Simulation summary

Task: estimate the r2SCANh result for K2NiP2 (Cmcm).
Answer: net spin moment 0.00 μ_B/atom

Q: What does DFT (r2SCAN) give for CrGeO2 (R-3m)?
A: The formation enthalpy is -1.71 eV per atom.

Task: estimate the DFT (r2SCAN) result for the (110) face of scandium nickel iridium boride Sc2NiIr5B2 (P4/mbm).
Answer: r2SCAN-calculated fluorine adsorption energy ΔE_F -2.88 eV

Task: estimate the DFT (r2SCAN) result for the neodymium iron germanide NdFe2Ge2 (I4/mmm).
Answer: shear modulus G 55 GPa and Young's modulus of elasticity 140 GPa

Q: What does DFT (r2SCAN) give for the (010) surface of Zr4SiAs (Pmc21)?
A: The work function is 3.82 eV.

Q: What does hybrid DFT (HSE06) give for Sr12Lu23BiO48 (Cm)?
A: The computed VBM–CBM gap is 3.91 eV.

Q: What does DFT (r2SCAN) give for the dysprosium beryllium germanide DyBeGe (P-6m2)?
A: The formation enthalpy is -0.76 eV per atom.

Q: What does r2SCAN+rVV10 give for half-Heusler CePdBi?
A: The formation enthalpy is -1.00 eV per atom.

Task: estimate the DFT (r2SCAN) result for the copper molybdenum oxide Cu2MoO4 (P-1).
Answer: computed VBM–CBM gap 0.91 eV

Q: What does DFT (LDA) give for intermetallic LaPd3Pt2 (Cmmm)?
A: The formation enthalpy is -0.66 eV per atom.

Task: estimate the r2SCAN+rVV10 result for an interstitial B atom in Sc3SbTe2 (Immm).
Answer: interstitial boron binding energy -1.93 eV

Q: What does r2SCAN+rVV10 give for the potassium yttrium copper sulfide KY2CuS4 (Cmcm)?
A: The net spin moment is 0.00 μ_B/atom.

Task: estimate the DFT (r2SCAN) result for a dilute Bi impurity in D03 Fe3Co.
Answer: E_sol(Bi) 2.38 eV, enthalpy of dissolution per Bi atom at saturation 2.38 eV and volume change per Bi solute atom 13.3 Å3

Task: estimate the DFT (r2SCAN) result for the yttrium sulfide Y3S2 (R-3m).
Answer: mass per unit volume 4.55 g/cm^3, ΔE vs. competing phases -5 meV/atom, energy of cohesion 5.48 eV per atom and D(E_F) 0.35 per eV per atom

Task: estimate the DFT (r2SCAN) result for CeRuGa2 (P21/m).
Answer: shear modulus G 46 GPa and Young's modulus of elasticity 122 GPa

Q: What does r2SCAN+rVV10 give for Sr2GeTe2S2 (P2_1/m)?
A: The formation enthalpy is -1.43 eV per atom.

When ThOTe (P4/nmm) is measured, the optical gap is 1.45 eV (at an unstated temperature, by optical absorption, on a single crystal) and the density is 9.72 g/cm³ (PbFCl type, X-ray density, X-ray diffraction).
Q: What does r2SCANh give for thorium oxytelluride (P4/nmm)?
A: The computed minimum direct energy gap is 1.59 eV, the computed band gap in the presence of spin-orbit coupling is 1.26 eV, the mass per unit volume is 8.54 g/cm^3 and the ΔE vs. competing phases is -94 meV/atom.

Task: estimate the hybrid DFT (HSE06) result for Ga3SiCN3 (Pmn2_1).
Answer: computed VBM–CBM gap 3.45 eV

Q: What does r2SCAN+rVV10 give for the tantalum telluride Ta2Te3 (P6_3/mmc) (spin-restricted)?
A: The formation enthalpy is -0.21 eV per atom.

Measurements on FeCo (Pm-3m) find a density of 8.23 g/cm³ (wairauite, calculated from X-ray cell).
Q: What does OFR2 give for B2 FeCo (Pm-3m)?
A: The mass per unit volume is 8.57 g/cm^3 and the D(E_F) is 0.63 per eV per atom.

Q: What does DFT (r2SCAN) give for intermetallic Fe5Ni4 (I4/mmm)?
A: The average surface energy of the equilibrium crystal shape is 2.462 J/m², the Wulff area fraction of the main facet family is 44 %, the flatness of the minimum-surface-energy crystal shape is 1, the degree of elongation of the equilibrium particle shape is 1.02, the sphericity of the equilibrium crystal shape is 0.95 and the formation energy ΔE_f for a 5 nm crystallite is 0.131 eV per atom.

Q: What does r2SCAN+rVV10 give for intermetallic Y3Cu2Ga (P-3m1)?
A: The formation enthalpy is -0.37 eV per atom.

Task: estimate the derived from the study of a defect (r2SCAN, against HSE06's band edges), and from the study of self-trapping (r2SCAN, with the carrier's self-interaction removed) result for the aluminum tin oxide Al4SnO7 (Pmn2_1).
Answer: energy cost of replacing a hole with a proton -0.64 eV

Q: What does DFT (r2SCAN) give for LaPdAg2 (I4/mmm)?
A: The volume is 20.9 Å³ per atom.

Task: estimate the DFT (r2SCAN) result for the (131) surface of Cd5ZnO6 (C2/m).
Answer: ionization potential (IP) 4.99 eV

Task: estimate the DFT (r2SCAN) result for ordered Rb0.25Na0.75Ag2 (P3m1).
Answer: net spin moment 0.00 μ_B/atom

Experimentally, La2Zr2O7 (Fd-3m) has a linear thermal expansion coefficient of 9.1 10⁻⁶/K (pyrochlore, 293 to 1273 K, mean value).
Q: What does DFT (r2SCAN) give for lanthanum zirconate (Fd-3m)?
A: The orientationally averaged coefficient of linear thermal expansion α_L at 300 K from fully quasiharmonic r²SCAN calculations is 10.5 ppm/°C and the percentage of the positive CTE contribution offset by negative-Grüneisen modes at 300 K (r2SCAN) is 0.00 %.

Q: What does r2SCAN+rVV10 give for CuScSeS (P3m1)?
A: The volume is 19.5 Å³ per atom.

Task: estimate the DFT (PBEsol) result for a (0001)-oriented intermetallic NiCu2 surface (P-3m1) (spin-restricted).
Answer: surface energy σ 1.75 J/m²

Q: What does DFT (r2SCAN) give for LaCu3Al2 (Cmmm)?
A: The r2SCAN electron-phonon resistivity at 300 K in the lowest-resistivity direction is 13.89 μΩ-cm, the r2SCAN electrical resistivity anisotropy ratio (max/min) is 1.36, the phonon contribution to the resistivity at 77 K (Ziman formula, r2SCAN meta-GGA) is 2.42 μΩ-cm, the r2SCAN relative temperature coefficient of the electron-phonon resistivity, d(ln ρ)/dT, at 300 K is 0.368 % per K, the Drude momentum relaxation time at T = 300 K calculated with r²SCAN is 12.3 fs and the intraband plasma energy at the r2SCAN level is 4.99 eV.

Q: What does DFT (r2SCAN) give for AgAsO3 (R-3)?
A: The mass per unit volume is 6.43 g/cm^3, the ΔE vs. competing phases is -19 meV/atom and the energy of cohesion is 3.84 eV per atom.

Q: What does DFT (r2SCAN) give for Cu2MgSnS4 (I-42m)?
A: The mass per unit volume is 4.02 g/cm^3, the ΔE vs. competing phases is 18 meV/atom and the energy of cohesion is 3.79 eV per atom.